{"formula": "orthorhombic Au2In", "sg": "Amm2, No. 38", "xc": "PBE+D3(BJ)", "remark": "doubtful: it includes the strain energy of another functional's geometry", "formation enthalpy [eV atom⁻¹]": -0.10}
{"formula": "monoclinic YGa2AlN4", "sg": "Pm, No. 6", "xc": "DFT-LDA", "remark": "doubtful: it includes the strain energy of another functional's geometry", "formation enthalpy [eV atom⁻¹]": -1.09}
{"formula": "orthorhombic AuBiV2O6", "sg": "Pmm2, No. 25", "xc": "SCAN", "remark": "doubtful: it includes the strain energy of another functional's geometry", "formation enthalpy [eV atom⁻¹]": -1.74}
{"formula": "Heusler TiCo2Sn", "sg": "Fm-3m", "xc": "DFT (PBE)", "formation enthalpy [eV atom⁻¹]": -0.37, "observed": "formation enthalpy -154 kJ/mol (powder, 298 K, high-temperature direct synthesis calorimetry)"}
{"formula": "rhombohedral lead zirconate titanate 50/50", "sg": "R3m, No. 160", "xc": "RPBE", "formation enthalpy [eV atom⁻¹]": -2.31}
{"formula": "trigonal CuInNF", "sg": "P3m1, No. 156", "xc": "r2SCAN meta-GGA", "formation enthalpy [eV atom⁻¹]": -0.62}
{"formula": "monoclinic ordered CoSi0.25Ge0.75", "sg": "Pm, No. 6", "xc": "rSCAN", "remark": "doubtful: it includes the strain energy of another functional's geometry", "formation enthalpy [eV atom⁻¹]": -0.16}
{"formula": "trigonal ordered Sc0.5Al0.5N", "sg": "P3m1, No. 156", "xc": "PET-OMat-S (machine-learned potential)", "formation enthalpy [eV atom⁻¹]": -1.50}
{"formula": "trigonal TiYO3", "sg": "P3m1, No. 156", "xc": "DFT (PBE)", "formation enthalpy [eV atom⁻¹]": -3.04}
{"formula": "trigonal In2GaSb3", "sg": "P3m1, No. 156", "xc": "SCAN", "remark": "doubtful: it includes the strain energy of another functional's geometry", "formation enthalpy [eV atom⁻¹]": -0.15}
{"formula": "trigonal SnAl2", "sg": "P-3m1, No. 164", "xc": "DFT (PBEsol)", "formation enthalpy [eV atom⁻¹]": 0.16}
{"formula": "tetragonal Ge3C", "sg": "P-4m2, No. 115", "xc": "RPBE", "remark": "doubtful: it includes the strain energy of another functional's geometry", "formation enthalpy [eV atom⁻¹]": 0.55}
{"formula": "rhombohedral NaLiTaNbO6", "sg": "R3, No. 146", "xc": "vdW-DF-cx", "remark": "doubtful: it includes the strain energy of another functional's geometry", "formation enthalpy [eV atom⁻¹]": -2.78}
{"formula": "monoclinic NaLiAl2O4", "sg": "C2/m, No. 12", "xc": "revPBE", "remark": "doubtful: it includes the strain energy of another functional's geometry", "formation enthalpy [eV atom⁻¹]": -2.42}
{"formula": "beta-trisilicon tetranitride", "sg": "P63/m, No. 176", "case": "started as P63/m", "xc": "revPBE+D3(BJ)", "remark": "doubtful: it includes the strain energy of another functional's geometry", "formation enthalpy [eV atom⁻¹]": -1.18, "observed": "formation enthalpy -828 kJ/mol (powder, 298.15 K, fluorine combustion calorimetry)"}
{"formula": "MoSeTe", "sg": "P-3m1", "xc": "r2SCAN meta-GGA", "remark": "doubtful: it includes the strain energy of another functional's geometry", "formation enthalpy [eV atom⁻¹]": -0.49}
{"formula": "orthorhombic ordered Hf0.75Ti0.25O2", "sg": "Pmmm, No. 47", "xc": "rSCAN", "remark": "doubtful: it includes the strain energy of another functional's geometry", "formation enthalpy [eV atom⁻¹]": -3.55}
{"formula": "La2NiZnSb4", "sg": "P-4m2", "xc": "AM05", "remark": "doubtful: it includes the strain energy of another functional's geometry", "formation enthalpy [eV atom⁻¹]": -0.74}
{"formula": "cubic BaSrRu2O6", "sg": "Fm-3m, No. 225", "xc": "DFT (PBEsol)", "formation enthalpy [eV atom⁻¹]": -1.83}
{"formula": "rhombohedral ordered In0.8Al0.2N", "sg": "R-3m, No. 166", "xc": "optB88-vdW", "remark": "doubtful: it includes the strain energy of another functional's geometry", "formation enthalpy [eV atom⁻¹]": -0.20}
{"formula": "SnZnO2", "sg": "P4mm", "xc": "PBE+D3(BJ)", "formation enthalpy [eV atom⁻¹]": -1.13}
{"formula": "rhombohedral ScNbPS2", "sg": "R3m, No. 160", "xc": "PET-OMat-S (machine-learned potential)", "remark": "doubtful: it includes the strain energy of another functional's geometry", "formation enthalpy [eV atom⁻¹]": -1.17}
{"formula": "TiSnS4", "sg": "P-3m1", "xc": "rev-vdW-DF2", "formation enthalpy [eV atom⁻¹]": -0.97}
{"formula": "tetragonal NiIn2", "sg": "I4/mmm, No. 139", "xc": "RPBE", "remark": "doubtful: it includes the strain energy of another functional's geometry", "formation enthalpy [eV atom⁻¹]": 0.14}
{"formula": "monoclinic AuCuCd4Sn4", "sg": "C2, No. 5", "xc": "DFT (PBE)", "formation enthalpy [eV atom⁻¹]": 0.00}
{"formula": "rhombohedral ordered CdSe0.5Te0.5", "sg": "R-3m, No. 166", "xc": "BLYP", "formation enthalpy [eV atom⁻¹]": -0.40}
{"formula": "rhombohedral NaAgO", "sg": "R3m, No. 160", "xc": "MACE-MPA-0 (machine-learned potential)", "formation enthalpy [eV atom⁻¹]": -0.65}
{"formula": "tetragonal ordered RbBr0.5I0.5", "sg": "P4/mmm, No. 123", "xc": "DFT (PBE)", "formation enthalpy [eV atom⁻¹]": -1.73}
{"formula": "Fe2PtNi", "sg": "P4/mmm", "xc": "RPBE", "formation enthalpy [eV atom⁻¹]": -0.20}
{"formula": "NbZr2GeO8", "sg": "P-4m2", "xc": "DFT (PBEsol)", "formation enthalpy [eV atom⁻¹]": -2.74}
{"formula": "orthorhombic HfTiNb2N4", "sg": "Pmm2, No. 25", "xc": "PET-MAD-S 1.6 (machine-learned potential)", "formation enthalpy [eV atom⁻¹]": -1.57}
{"formula": "tetragonal NiPtAgAl", "sg": "P4mm, No. 99", "xc": "DFT (PBE)", "formation enthalpy [eV atom⁻¹]": -0.25}